Simulation summary

Compound  Space group  System  experiment  Theory  Remark  Result
KMgIrCl6  P312  -  -  GGA-PBEsol  without LO-TO splitting  highest-frequency Γ mode without LO–TO splitting 331 cm^-1
Cu₃V  Fm3̄m  -  -  r²SCAN  -  theoretical density 8.429 g/cm^3; ⟨dNN⟩ 2.491 Å; cell parameter a 5.753 Å; ⟨d⟩ from the Cu site to its 12 NNs 2.619 Å
C2Cl6Se  P21/m  at 3 GPa  -  B3LYP  -  calculated band gap 2.64 eV
delta-AlF₆K₃  -  starting from the Fm-3m structure  AlF6K3 (I41/a): formation enthalpy = -3330 kJ/mol (298 K, thermochemical tables)  HSE  -  ΔEf -3.29 eV/atom
wurtzite-derived Mg₂N₃P  -  +2.4% axial strain in the [010] direction  -  HSE  -  maximum first-shell bond length around phosphorus 1.680 Å; mean strain normal to the load axis -0.772 %
Ca2PtO4  Cmmm  -  -  BEEF-vdW  -  Debye temperature derived from elastic moduli 410.0 K
Co4NiVS8  R3m  +2% biaxial strain in the (0001) plane  -  PBEsol+DMFT  -  largest paramagnetic-state d-shell local moment at long times 1.656 μ_B; instantaneous d-shell moment (maximum over sites) 1.970 μ_B
Co₂FePd  P4/nmm  -  -  GGA-PBEsol  doubtful  MAE (positive for easy axis) -0.061 meV per atom; E_MCA/V (easy axis positive) -0.824 MJ/m³
Hf₃NiRu₂  I4/mmm  I4/mmm ordering, 56% unlike pairs  -  MS0  -  DOS within ~0.4 eV of EF 0.570 states/eV per atom
LaAsS4  I41/a  -  -  r²SCAN  -  reciprocal of the direction-averaged inverse hole effective mass 0.963 m₀; Hill-averaged shear modulus GH 21.94 GPa; isotropic Young's modulus in the Voigt–Reuss–Hill (VRH) scheme 59.00 GPa; elastic stiffness coefficient c11 101.5 GPa; elastic stiffness coefficient c12 57.84 GPa
Pb2SnS3  Pmmn  -  -  SOGGA  -  ΔEf -0.50 eV/atom
Cs₂IrNaO₆  Fm3̄m  -  -  GGA-PBEsol  -  theoretical density 6.016 g/cm^3; ⟨dNN⟩ 2.157 Å; cell parameter a 8.604 Å; ⟨d⟩ from the Na site to its 6 NNs 2.443 Å
Al₂S₃SeTl₂  C2/m  -  -  GGA-PBEsol  -  theoretical density 4.762 g/cm^3; ⟨dNN⟩ 2.449 Å; cell parameter a 10.71 Å; lattice constant b 5.804 Å; c 14.34 Å; cell angle beta (conventional cell) 93.56 degrees
Ga4AsSb3  I-42m  -  -  GGA-PBEsol  -  ΔEf -0.17 eV/atom
famatinite-type AsCu₃Se₄  -  (110) plane strained biaxially by +0.5%  -  r²SCAN  -  V/N 21.5 Å3/atom
LaRbS₂  P6₃/mmc  -  LaRbS2 (R-3m): band gap = 3.84 eV (doped, band edge in photoluminescence excitation)  GGA-PBEsol  -  calculated band gap 2.57 eV
As₂Cr₃O₂Sr₂  I4/mmm  spin-restricted  -  r²SCAN  doubtful: it includes the strain energy of another functional's geometry  E − E(FM start) 952.8 meV per Cr atom
Ca6Y2O  Fm-3m  -  -  HSE  -  calculated band gap 0.00 eV
higher manganese silicide Mn₄Si₇  -  -0.8% axial strain in the [001] direction  unstrained Mn4Si7 (tetragonal Mn4Si7 type, P-4c2): density = 5.186 g/cm³; unstrained Mn4Si7 (tetragonal, P-4c2): a = 5.525, c = 17.489 Å (polycrystal, X-ray diffraction)  r²SCAN  -  cell parameter a 5.465 Å; c 17.01 Å; theoretical density 5.444 g/cm^3; ⟨dNN⟩ 2.289 Å; shortest Si–neighbor distance in the first coordination shell 2.272 Å; maximum first-shell bond length around silicon 2.877 Å
AlC₆Si₅Ti₁₂  P6̄2m  -  -  PET-OMAD-S (machine-learned potential)  -  elastic stiffness coefficient c44 141.7 GPa; isotropic Poisson ratio (VRH) 0.205; vL (polycrystal) 8.396 km/s; aggregate shear-wave velocity VS 5.114 km/s; Debye temperature derived from elastic moduli 720.2 K
KLiCrO4  I-4  +2% biaxial strain in the (001) plane, other dimensions held  -  GGA-PBEsol  doubtful  reciprocal of the direction-averaged inverse hole effective mass 6.052 m₀
Cu₃S₄Sb  P4̄3m  (110) plane strained biaxially by -1%  -  SOGGA  -  DOS within ~0.2 eV of EF 0.192 states/eV per atom
CdO₆Sc₂Sn  R3  -  -  GGA-PBEsol  -  conduction-band effective mass 0.40 m₀
In₃O₁₄Si₂TaZn₃  P321  -  -  HSE  -  ΔEf -2.06 eV/atom